BiTeI (P3m1)
functional: r²SCAN0
optical dielectric constant: 8.81
experiment: electronic permittivity 19 (in the basal plane)